vdW-DF3-opt2 gives PbTe3Tl4 in I4/mcm an average volume per atom of 32.5 Å3/atom. Experiment gives it a volume of 31.96 Å³/atom (diffraction).
hybrid DFT (HSE06) predicts that aluminum tribromide (AlBr3) in P21/c (remark: it relaxed far from the starting structure) has an average volume per atom of 46.1 Å3/atom. Experimentally, AlBr3 (P21/c) has a volume of 34.16 Å³/atom (293 K, diffraction).